First-principles data

formula	space group	case	observed	functional	remark	volume [Å³ per atom]
TiWMoCo5	Amm2	-	-	DFT-PBEsol	-	12
Pb2SnSi3C6	P1	-	-	DFT-HSE06	-	14
carbon dioxide-III	-	-	CO2 (Pa-3): volume = 14.82 Å³/atom (150 K, diffraction)	rev-vdW-DF2	-	14
NiPd3InSb	P3m1	-	-	DFT-PBEsol	-	16
zinc-blende GaN	F-43m	-0.8% uniaxial strain along [110]	unstrained GaN (P63mc): volume = 11.52 Å³/atom (diffraction)	MACE-MPA-0 (machine-learned potential)	-	12
Nb2AlN	P63/mmc	-	-	DFT-HSE06	-	14
wurtzite InAs	P63mc	-	InAs (F-43m): volume = 27.79 Å³/atom (diffraction)	DFT-r2SCAN	-	28
CS2	Cmce	-	-	DFT (LDA)	doubtful: it relaxed to a cell whose proportions differ from the given one's by over 8%	21
Ca4SiGeO8	Cmmm	-	-	DFT-HSE06	-	11
NbV2Si	Ama2	ε_biax = +1% in the (100) plane	-	DFT-r2SCAN	-	14
MgLa2	I4/mmm	-	-	DFT-r2SCAN	-	33
Ba4As2S	Fd-3m	-	-	DFT-r2SCAN	-	44
Mo2CrNbN4	P-3m1	-	-	HSE12s	-	10
As4Te5	P21/m	at 1 GPa	-	HSE06+D3	-	31
copper zinc germanium sulfide	Aem2	-	-	DFT-PBEsol	-	18
L12 FePd3	-	-0.8% [110] uniaxial strain	-	HISS	doubtful: the run may have ended in a false, metastable or unconverged electronic or spin state	14
Heusler MnCo2Ge	-	ε_biax = +0.8% in the (001) plane	-	DFT-PBEsol	-	11
ZrCoGe	Pnma	+2% [010] uniaxial strain	-	DFT-PBEsol	-	15
Cu2ZnSnS4	Fmm2	-	Cu2ZnSnS4 (I-4): volume = 20.02 Å³/atom (293 K, diffraction)	DFT-PBEsol	doubtful: it relaxed to a cell whose proportions differ from the given one's by over 8%	19
MgScPt4Ga2	Amm2	-	-	MACE-MPA-0 (machine-learned potential)	-	17
TiMoRu2	P4/mmm	ε_biax = +1.6% in the (100) plane	-	PET-MAD-S 1.6 (machine-learned potential)	-	15
C6H12N2PdS4	P-1	ε_biax = -1% in the (100) plane	-	r²SCAN+D3(BJ)	-	11
φ-AgIn2	I4/mcm	+1% [110] uniaxial strain	unstrained AgIn2 (I4/mcm): volume = 22.17 Å³/atom (diffraction)	HSEsol	-	22
KTlI2	R-3m	-	-	DFT-HSE06	-	45